First-principles data

| Crystal | Symmetry | Case | Functional | Remark | Cell volume per atom [A^3/atom] | experiment |
|---|---|---|---|---|---|---|
| Co₂Fe₃Ni | P4/mmm, tetragonal | -1.5% (001) biaxial strain | MEAM (force field) | - | 11.6 | - |
| AlLaO₃ | Imma, orthorhombic | - | vdW-DF | - | 11.5 | AlLaO3 (Pm-3m): volume 11.08 Å³/atom (diffraction) |
| MoReSe4 | P-6m2 | at 1.5 GPa | rev-vdW-DF2 | - | 19.6 | - |
| BiMn₂O₆Sr | I4mm, tetragonal | - | MACE-MPA-0 (machine-learned potential) | - | 12.4 | - |
| Ni₂Pd | Immm, orthorhombic | +2% (010) biaxial strain | PBEsol | - | 12.0 | - |
| hcp Ta | P6₃/mmc, hexagonal | - | EAM (force field) | doubtful: it relaxed to a cell whose proportions differ from the given one's by over 8% | 17.7 | Ta (P-421m): volume 18.44 Å³/atom (295 K, diffraction) |
| Ag₂BaGa | R3̄m, rhombohedral | +1.5% (0001) biaxial strain | PBEsol | - | 26.2 | - |
| CdO₆Sc₂Sn | P6̄m2, hexagonal | pressurized to 6 GPa | r2SCAN+D3(BJ)-ATM | - | 12.6 | - |
| Al₂GaP₃ | Imm2, orthorhombic | - | PET-OMat-S+D3(BJ) (machine-learned potential) | - | 20.2 | - |
| Ru2Rh | Cmcm | -2% biaxial strain in the (100) plane | r2SCAN | - | 13.3 | - |
| GeHf₂O₈Ta | Pmm2, orthorhombic | - | PBEsol | - | 10.7 | - |
| Cd₃SSe₃Zn | Cm, monoclinic | - | PBEsol | - | 25.8 | - |
| BiNaO₆Ti₂ | P4mm, tetragonal | - | SevenNet-l3i5+D3(BJ) (machine-learned potential) | - | 12.4 | - |
| Ge₂SnTe₃ | P1, triclinic | ordered P1 structure with 56% unlike-atom pairs | optB88-vdW | - | 31.1 | - |
| AlBN₂ | Amm2, orthorhombic | - | r2SCAN+rVV10 | - | 10.6 | - |
| Li₂O₆OsTa | R3, rhombohedral | -2.4% (0001) biaxial strain | PET-OMat-S (machine-learned potential) | - | 10.3 | - |
| GaIn₃P₃Sb | R3m, rhombohedral | - | r2SCAN | - | 26.4 | - |
| Ge3C | P63mc | +1.5% biaxial strain in the (0001) plane | PBE | - | 18.3 | - |
| HfZr2Ti2N5 | R-3m | -1.6% biaxial strain in the (0001) plane | PBEsol | - | 10.5 | - |
| Co₆GaPrSi₅ | P6mm, hexagonal | - | PBE | - | 13.0 | - |
| C₅PbSi₄ | R3m, rhombohedral | -1.2% (0001) biaxial strain | PBE | - | 11.7 | - |
| Ag₂MgS₄Si | I4̄, tetragonal | +4.5% (001) biaxial strain | SevenNet-0 (machine-learned potential) | - | 22.7 | - |
| half-Heusler HfNiSn | - | ε_[111] = -4.5%, uniaxial | optB88-vdW | - | 18.9 | unstrained HfNiSn (F-43m): volume 18.76 Å³/atom (diffraction) |
| As₄BGa₂In | Pm, monoclinic | +3.6% (001) biaxial strain | r2SCAN | - | 22.8 | - |
| Hg₃PbSe₂Te₂ | Pm, monoclinic | - | SevenNet-l3i5 (machine-learned potential) | - | 36.3 | - |
| NbS₂Te₂W | P3m1, trigonal | ε_[112̄0] = -1.5%, uniaxial | PBE+D3(BJ) | - | 21.1 | - |
| C₂SiZr | R3m, rhombohedral | ε_[0001] = +1.6%, uniaxial | PBE | - | 13.5 | - |
| GeMoSi₃W | Amm2, orthorhombic | - | PET-OMat-S (machine-learned potential) | - | 14.0 | - |
| CoNi₃Si₈ | Pm3̄m, cubic | - | GFN1-xTB (tight binding) | - | 14.5 | - |
| CaNb₂O₆ | P4₂/mnm, tetragonal | - | PET-OMAD-S (machine-learned potential) | - | 12.5 | CaNb2O6 (Pbcn): volume 12.41 Å³/atom (diffraction) |
| Er3Co13C2 | P6/mmm | - | PBE | - | 12.5 | - |
| ZnCdGeSiO6 | R3 | +1% uniaxial strain along [0001] | PET-OMat-S (machine-learned potential) | - | 10.8 | - |